Simulation summary

CaPdBN (space group P4/nmm, No. 129), ε_biax = +2% in the (110) plane by hybrid DFT (HSE06) => volume per atom 14 Å3/atom
Hf4Ag3Au5 (space group I4mm, No. 107) by DFT (PBEsol) => volume per atom 18 Å3/atom
PdAg2Sn4 (space group C2/m, No. 12) by PET-OMat-S (machine-learned potential) => volume per atom 23 Å3/atom
KS3 (space group C2, No. 5) by DFT (r2SCAN) => volume per atom 31 Å3/atom
V5NiSi2 (space group P-4m2, No. 115) by DFT (r2SCAN) => volume per atom 12 Å3/atom
FeAu3C6N6 (space group P-31m, No. 162) by DFT (PBEsol) => volume per atom 16 Å3/atom
Zr3SSe3Te2 (space group P3m1, No. 156) by r2SCAN+D3(BJ) => volume per atom 27 Å3/atom
TiHfZrTaSe8 (space group Cm, No. 8), 1 GPa by r2SCAN+D3(BJ) => volume per atom 23 Å3/atom
PbCl2F (space group I4/mmm) by PET-MAD-S 1.6 (machine-learned potential) => volume per atom 33 Å3/atom
CsLiZrF6 (space group P312, No. 149), ε_biax = +1.5% in the (0001) plane by hybrid DFT (HSE06) => volume per atom 19 Å3/atom
InSH (space group Pm), +2% uniaxial strain along [001] by rev-vdW-DF2 => volume per atom 23 Å3/atom
ZnN (space group F-43m) by PET-OMat-S (machine-learned potential) => volume per atom 12 Å3/atom
Cd3ZnO4 (space group Cmmm) by DFT (r2SCAN) => volume per atom 12 Å3/atom
ordered Hf0.75Ti0.25O2 (space group R-3m, No. 166), 12 GPa by hybrid DFT (HSE06) => volume per atom 10 Å3/atom
Ti2GaN MAX phase, uniaxial strain ∥ [0001]: +0.75% by PET-OMat-S (machine-learned potential) => volume per atom 13 Å3/atom
TaW7 (space group C2/m, No. 12) by GAM => volume per atom 16 Å3/atom
TaF3Br (space group C2/m, No. 12) by SevenNet-0+D3(BJ) (machine-learned potential) (remark: doubtful: it relaxed to a cell whose proportions differ from the given one's by over 8%) => volume per atom 20 Å3/atom
Hf3STe5 (space group P3m1, No. 156) by rev-vdW-DF2 => volume per atom 29 Å3/atom
NaCu2InTiSe4 (space group P-42m, No. 111) by PET-OMat-S (machine-learned potential) => volume per atom 27 Å3/atom
Fe3PtNi4 (space group C2/m, No. 12), ε_biax = -4.5% in the (010) plane by DFT (PBEsol) => volume per atom 11 Å3/atom
CaAs (space group Fm-3m, No. 225) by PET-MAD-S 1.6 (machine-learned potential) => volume per atom 27 Å3/atom; vs experimental value: CaAs (P-62m): volume 26.39 Å³/atom (diffraction)
ScIn3S6 (space group R3, No. 146) by DFT (r2SCAN) => volume per atom 22 Å3/atom
Cl (space group Cmce), at 3 GPa by DFT (LDA) => volume per atom 20 Å3/atom; vs experimental value: Cl (Cmce) at ambient pressure: volume 29.05 Å³/atom (diffraction)
K3NiO2 (space group P42/mnm, No. 136) by PET-OMat-S (machine-learned potential) => volume per atom 22 Å3/atom; vs experimental value: K3NiO2 (P41212): volume 21.34 Å³/atom (diffraction)